Simulation summary

TlScTi2S6 (Pmm2) was studied in GGA-PBE, where its formation energy equals -1.23 eV atom⁻¹.

NaBiZr2O6 (R3) was studied in HSE06@PBE, where its theoretical energy band gap equals 4.51 eV.

RuVO4 (P21/c) was studied in GGA-PBEsol, where its unit cell dimension a equals 4.786 Å, its unit cell dimension b equals 4.768 Å, its lattice constant c equals 4.778 Å, its density equals 6.580 g/cm³, its mean nearest-neighbor separation equals 1.929 Å and its lattice angle β of the conventional cell equals 90.47 °.

Within HSE06@PBE, a sheet of SnS2 (+0.75% biaxial strain in its plane) is found to have a theoretical energy band gap of 2.36 eV.

Within PET-MAD-S 1.6 (machine-learned potential), PtCuAl4 (Cmmm) (pressurized to 9 GPa) is found to have a mean atomic volume of 15.6 A^3/atom.

rhombohedral Bi (R-3m) (+1.5% uniaxial strain along [1-100]) was studied in PW91, where its strain energy equals 1.089 meV per atom and its stress along the uniaxial loading direction (positive for tension) equals 0.651 GPa.

HfZrTiTe6 (R3) was studied in PBE+D3(BJ), where its formation energy equals -0.79 eV atom⁻¹.

δ-molybdenum mononitride (P63mc) was studied in PBE+rVV10L, where its mean atomic volume equals 10.1 A^3/atom. Measurements on it find a volume of 10.01 Å³/atom (diffraction).

cubic perovskite BaRuO3 (Pm-3m) was studied in r²SCAN (remark: doubtful), where its mean atomic volume equals 13.0 A^3/atom. Experiment gives BaRuO3 (R-3m) a volume of 13.78 Å³/atom (diffraction).

body-centered cubic metallic silver was studied in GGA-PBE, where its mean atomic volume equals 18.0 A^3/atom. Experiment gives Ag (Fm-3m) a volume of 16.87 Å³/atom (diffraction).

Within PET-OMat-S (machine-learned potential), Na2LiCo3O6 (C2/m) ((001) in-plane biaxial strain of +3%) is found to have a strain energy of 11.34 meV per atom and a mean biaxial stress (tension positive) of 6.399 GPa.

Hf2SnGeO8 (Immm) (+1% biaxial strain in the (100) plane) was studied in r²SCAN, where its longest Hf–X distance (X = first-shell neighbor) equals 2.120 Å and its out-of-plane strain normal to (100) equals -0.598 %.

Within GGA-PBE, NiFe (Pm-3m) is found to have a mean atomic volume of 11.6 A^3/atom. When NiFe (P4/mmm) is measured, the volume is 11.49 Å³/atom (diffraction).

Within HSE06@PBE, hieratite (KSF) is found to have a theoretical energy band gap of 9.42 eV. Measurements on K2SiF6 (Fm-3m) find an optical gap of 9.6 eV (powder, 7.3 K, exciton peak in synchrotron VUV luminescence excitation spectrum).

WO3 (P4/nmm) (+0.75% uniaxial strain along [001]) was studied in PW91 (remark: doubtful), where its electron effective mass m* equals 0.24 mₑ. Experiment gives unstrained WO3 (P21/c) an electron mass of 0.9 m_e (298 K, approximate value).

Au2PbS3 (Cc) was studied in GGA-PBE, where its electron effective mass m* equals 0.35 mₑ.